1. RbTa(AsO4)2 (P-3): a hybrid's calculation of manganese's light (HSE06 ΔSCF on r²SCAN+U's structure, scaled to measurement) ²E → ⁴A₂ transition energy of Mn⁴⁺ 1.79 eV
2. InAlO3 (R3c): a hybrid's calculation of manganese's light (HSE06 ΔSCF on r²SCAN+U's structure, scaled to measurement) ²E → ⁴A₂ transition energy of Mn⁴⁺ 1.82 eV
3. KTa(BO3)2 (R-3): a hybrid's calculation of manganese's light (HSE06 ΔSCF on r²SCAN+U's structure, scaled to measurement) ²E → ⁴A₂ transition energy of Mn⁴⁺ 1.81 eV
4. Sr3Ga3TaSi2O14 (P321): a hybrid's calculation of manganese's light (HSE06 ΔSCF on r²SCAN+U's structure, scaled to measurement) ²E → ⁴A₂ transition energy of Mn⁴⁺ 1.87 eV
5. LiInW2O8 (C2/c): a hybrid's calculation of manganese's light (HSE06 ΔSCF on r²SCAN+U's structure, scaled to measurement) ²E → ⁴A₂ transition energy of Mn⁴⁺ 1.84 eV
6. KSr5TaO8 (Immm), ion: Mn4+: a hybrid's calculation of manganese's light (HSE06 ΔSCF on r²SCAN+U's structure, scaled to measurement) ²E → ⁴A₂ transition energy of Mn⁴⁺ 1.93 eV
7. CaAlTaO5 (C2/c): a hybrid's calculation of manganese's light (HSE06 ΔSCF on r²SCAN+U's structure, scaled to measurement) ²E → ⁴A₂ transition energy of Mn⁴⁺ 1.82 eV
8. RbInMo2O8 (P-3m1): a hybrid's calculation of manganese's light (HSE06 ΔSCF on r²SCAN+U's structure, scaled to measurement) ²E → ⁴A₂ transition energy of Mn⁴⁺ 1.72 eV
9. sodium aluminum carbonate hydroxide (Imma): a hybrid's calculation of manganese's light (HSE06 ΔSCF on r²SCAN+U's structure, scaled to measurement) ²E → ⁴A₂ transition energy of Mn⁴⁺ 1.85 eV